orthorhombic AuFe8 [Immm], antiferromagnetic order between adjacent (001) planes by GGA-PBEsol (remark: doubtful: the cells may differ in a second way, such as a distortion that only some of them made, so their differences needn't come from the stated change) -> near-Fermi-level density of states (DOS, window half-width ≈ 0.4 eV) 1.303 states/eV per atom, maximum local spin moment 1.715 Bohr magnetons, energy difference E − E(FM start) 47.22 meV per Fe atom
orthorhombic Au2U [Cmmm], +3% (001) biaxial strain, out-of-plane dimension fixed by r²SCAN -> near-Fermi-level density of states (DOS, window half-width ≈ 0.4 eV) 0.911 states/eV per atom, maximum local spin moment 2.745 Bohr magnetons, E_strained − E_unstrained 33.88 meV atom⁻¹, mean in-plane stress σ∥ (positive = tensile) 8.062 GPa [expt.: unstrained Au2U (P6/mmm): ordered moment 1 μB (for U, 2 K, magnetometry and neutron diffraction)]
orthorhombic Ru4Hf3Ge4 [Immm], in the unit cell of Hf3Ni4Ge4 by GGA-PBEsol -> near-Fermi-level density of states (DOS, window half-width ≈ 0.4 eV) 0.555 states/eV per atom
cubic AlCo2Si [Fm-3m], antiferromagnetic order between adjacent (111) planes by OFR2 -> near-Fermi-level density of states (DOS, window half-width ≈ 0.4 eV) 0.771 states/eV per atom, maximum local spin moment 0.000 Bohr magnetons, energy relative to the ferromagnetically initialized state 88.05 meV per Co atom
trigonal Sn4Ni [P3_121] by BEEF-vdW -> near-Fermi-level density of states (DOS, window half-width ≈ 0.4 eV) 0.480 states/eV per atom
orthorhombic AlNi6Ti5 [Immm], in the unit cell of Ti5Ru6Al by HSE12 -> near-Fermi-level density of states (DOS, window half-width ≈ 0.4 eV) 0.428 states/eV per atom
tetragonal Rh5NiMo4Mg2 [I4/mmm], +2% (001) biaxial strain by r²SCAN -> near-Fermi-level density of states (DOS, window half-width ≈ 0.4 eV) 0.692 states/eV per atom, mean in-plane stress σ∥ (positive = tensile) 6.043 GPa
tetragonal Ni6SnFe [P4/mmm] by WC -> near-Fermi-level density of states (DOS, window half-width ≈ 0.4 eV) 0.813 states/eV per atom, electron spin polarization in an energy window around EF -30.98 %, maximum local spin moment 2.893 Bohr magnetons
tetragonal Nb2V2TaSi10 [I4/mmm], P = 7.5 GPa by r²SCAN -> near-Fermi-level density of states (DOS, window half-width ≈ 0.4 eV) 0.332 states/eV per atom
tetragonal Zn2Ni9Fe [P4/mmm], P = 5 GPa by MGGAC -> near-Fermi-level density of states (DOS, window half-width ≈ 0.4 eV) 0.642 states/eV per atom, electron spin polarization in an energy window around EF -49.56 %, maximum local spin moment 3.168 Bohr magnetons
trigonal MoZrSi2C4 [P3m1], P3m1-type order, 10% pairs of dissimilar atoms by mBEEF (remark: doubtful: the average over energy may be far from the value at the Fermi level itself, and can even change the other way) -> near-Fermi-level density of states (DOS, window half-width ≈ 0.4 eV) 0.264 states/eV per atom
orthorhombic Ru6TiSi5 [Cmmm], under uniaxial strain of -1% in the [010] direction by GGA-PBEsol -> near-Fermi-level density of states (DOS, window half-width ≈ 0.4 eV) 0.201 states/eV per atom, E_strained − E_unstrained 1.190 meV atom⁻¹, uniaxial tensile stress (negative in compression) -2.972 GPa
rhombohedral Cu7S5SeTe [R3m] by r²SCAN -> near-Fermi-level density of states (DOS, window half-width ≈ 0.4 eV) 0.762 states/eV per atom
NbTa5Mo6 [Immm], at 6 GPa by HSE -> near-Fermi-level density of states (DOS, window half-width ≈ 0.4 eV) 0.606 states/eV per atom
hexagonal MoNb2TaS8 [P-6m2], uniaxial [1-100] strain of +4.5%, laterally clamped by MS-B86bl -> near-Fermi-level density of states (DOS, window half-width ≈ 0.4 eV) 0.522 states/eV per atom
cubic GaV4S8, -1.5% (001) biaxial strain by r²SCAN -> near-Fermi-level density of states (DOS, window half-width ≈ 0.4 eV) 0.644 states/eV per atom, E_strained − E_unstrained 3.965 meV atom⁻¹, mean in-plane stress σ∥ (positive = tensile) -2.481 GPa
tetragonal Al4Ca4P4CN3 [I4mm] by r2SCAN-L -> near-Fermi-level density of states (DOS, window half-width ≈ 0.4 eV) 0.297 states/eV per atom
La6TiNbBi10 [P-31m], +1% biaxial strain in the (0001) plane by N12 -> near-Fermi-level density of states (DOS, window half-width ≈ 0.4 eV) 0.741 states/eV per atom
monoclinic Pt2SnHfS8 [P2/m], +1% (001) biaxial strain by rVV10 -> near-Fermi-level density of states (DOS, window half-width ≈ 0.4 eV) 0.202 states/eV per atom, E_strained − E_unstrained 2.047 meV atom⁻¹, mean in-plane stress σ∥ (positive = tensile) 1.608 GPa
gamma-brass In4Cu9, P = 5 GPa by r²SCAN -> near-Fermi-level density of states (DOS, window half-width ≈ 0.4 eV) 0.176 states/eV per atom
cubic TaSTe [F-43m], in the unit cell of HfSTe by r²SCAN -> near-Fermi-level density of states (DOS, window half-width ≈ 0.4 eV) 0.671 states/eV per atom, C11 12.43 GPa, C12 32.99 GPa, C44 -15.03 GPa
orthorhombic SnCdCu2Te4 [Aem2] by rev-vdW-DF2 -> near-Fermi-level density of states (DOS, window half-width ≈ 0.4 eV) 0.328 states/eV per atom
monoclinic In2Ag2Au7 [C2/m] by r²SCAN -> near-Fermi-level density of states (DOS, window half-width ≈ 0.4 eV) 0.288 states/eV per atom
monoclinic Sc4PSeS2 [P2/m] by GGA-PBEsol -> near-Fermi-level density of states (DOS, window half-width ≈ 0.4 eV) 0.436 states/eV per atom
tetragonal Mn2WNb [P4/mmm], P4/mmm-type order, 67% pairs of dissimilar atoms by GGA-PBEsol -> near-Fermi-level density of states (DOS, window half-width ≈ 0.4 eV) 1.242 states/eV per atom, GH 93.13 GPa, Hill-averaged Young's modulus 251.2 GPa, highest Γ-point phonon frequency of the simulation cell 282.3 cm^-1, energy per atom referenced to the Fm-3m atomic arrangement 2.155 meV atom⁻¹, Poisson's ratio (Hill) 0.349
orthorhombic Au4FeV [Cmmm] by DFT-LDA (remark: doubtful) -> near-Fermi-level density of states (DOS, window half-width ≈ 0.4 eV) 0.918 states/eV per atom, maximum local spin moment 2.445 Bohr magnetons
orthorhombic Ga3In3PSb5 [Pmm2], -2.4% (001) biaxial strain by DFT-LDA -> near-Fermi-level density of states (DOS, window half-width ≈ 0.4 eV) 0.392 states/eV per atom
orthorhombic CoNb [Pnma] by HSE -> near-Fermi-level density of states (DOS, window half-width ≈ 0.4 eV) 0.664 states/eV per atom, E − E(Pmma) 5.42 meV atom⁻¹
rhombohedral TaSeS [R3m], R3m-type order, 30% pairs of dissimilar atoms by r2SCAN+D3(BJ) -> near-Fermi-level density of states (DOS, window half-width ≈ 0.4 eV) 0.616 states/eV per atom, relative energy vs. the R3m ordering with 15% heteroatomic pairs -1.127 meV atom⁻¹
Cu4Ag2Al9 [C2/m], +1.5% uniaxial strain along [010] by r²SCAN -> near-Fermi-level density of states (DOS, window half-width ≈ 0.4 eV) 0.303 states/eV per atom, E_strained − E_unstrained 1.280 meV atom⁻¹, uniaxial tensile stress (negative in compression) 1.912 GPa
orthorhombic VTi3O8 [C222] by DFT-LDA -> near-Fermi-level density of states (DOS, window half-width ≈ 0.4 eV) 0.335 states/eV per atom, electron spin polarization in an energy window around EF 76.56 %, maximum local spin moment 0.821 Bohr magnetons
triclinic Ta6NbZr3Si8 [P1] by GGA-PBEsol -> near-Fermi-level density of states (DOS, window half-width ≈ 0.4 eV) 0.420 states/eV per atom